Calculated properties

At the PET-OMAD-S (machine-learned potential) level, ε-Ag3Sn (Pmmn, orthorhombic) shows a volume of 18 Å³/atom. Experiment gives it a volume of 18.49 Å³/atom (diffraction).
At the PBE0@PBE level, a 2D sheet of Bi2S3 (in-plane εxx = εyy = -2%) shows an ionization potential of 7.0 eV.